Calculated properties

Li3VO4 (Pmn21) by PBE → static ε$_r$ 7.0; vs experiment: static permittivity 6.65 (powder, microwave dielectric measurement)
BN (F-43m) by r2SCAN+D3(BJ) → static ε$_r$ 6.9; vs experiment: static permittivity 7.1 (300 K, infrared reflectivity)
Al$_3$AsSb$_2$ (Imm2, No. 44) by PBEsol (remark: doubtful) → static ε$_r$ 13.0
zinc-blende GaP (F-43m), on the lattice of AlP by PBE → static ε$_r$ 12.9; vs experiment: unstrained GaP (zincblende, F-43m): static permittivity 11.1 (300 K)